Calculated properties

At the MACE-MPA-0 (machine-learned potential) level, C1 Ge1 La1 Pd1 (#129) shows an average volume per atom of 19 Å³ per atom.
At the HSEsol+SOC level, Ga1 Ge1 Ta4 (#97) shows an average volume per atom of 16 Å³ per atom.
According to SevenNet-0 (machine-learned potential), C1 Ge4 Sn3 (#156) (under an applied pressure of 3 GPa) (remark: doubtful: it relaxed to a cell whose proportions differ from the given one's by over 8%) has an average volume per atom of 23 Å³ per atom.
According to HISS, Ni1 O1 Zr3 (#63) (biaxially strained by +1% in the (001) plane) has an average volume per atom of 16 Å³ per atom.
At the DFT-r2SCAN level, Ge1 Mn1 Rh1 Ti1 (#216) (biaxially strained by -0.8% in the (001) plane) shows an average volume per atom of 13 Å³ per atom.
According to PET-OMAD-S+D3(BJ) (machine-learned potential), Bi1 Sc1 Se3 (#11) has an average volume per atom of 25 Å³ per atom.
At the DFT-PBEsol level, C49 zirconium disilicide (under an applied pressure of 3 GPa) shows an average volume per atom of 16 Å³ per atom. In the lab, ZrSi2 (Cmcm) at ambient pressure shows a volume of 16.71 Å³/atom (diffraction).
According to DFT-r2SCAN, Br5 Cl1 Pb1 Rb1 Sb1 (#1) has an average volume per atom of 40 Å³ per atom.